Benchmark for LaPd3B (Pm-3m)

### Volume
| source | value | notes |
|---|---|---|
| lab | 15.13 Å³/atom | diffraction |
| LAK | 17.95 Å³/atom | calculated |
| r2SCAN+rVV10 | 16.73 Å³/atom | calculated |
| LDA+U | 16.02 Å³/atom | calculated |
| PBEsol+U | 16.43 Å³/atom | calculated |
| PET-MAD-S 1.6 (machine-learned potential) | 16.88 Å³/atom | calculated |
| DFT-PBE | 17.21 Å³/atom | calculated |
| DFT-r2SCAN | 16.94 Å³/atom | calculated |
| DFT-HSE06 | 16.89 Å³/atom | calculated |
| PET-OMat-S (machine-learned potential) | 17.17 Å³/atom | calculated |
| DFT-PBEsol | 16.43 Å³/atom | calculated |
| MACE-MPA-0 (machine-learned potential) | 17.1 Å³/atom | calculated |
| HISS | 16.88 Å³/atom | calculated |

### Lattice constant a
| source | value | notes |
|---|---|---|
| lab | 4.229 Å | diffraction |
| DFT-PBEsol | 4.348 Å | calculated |
| DFT-r2SCAN | 4.392 Å | calculated |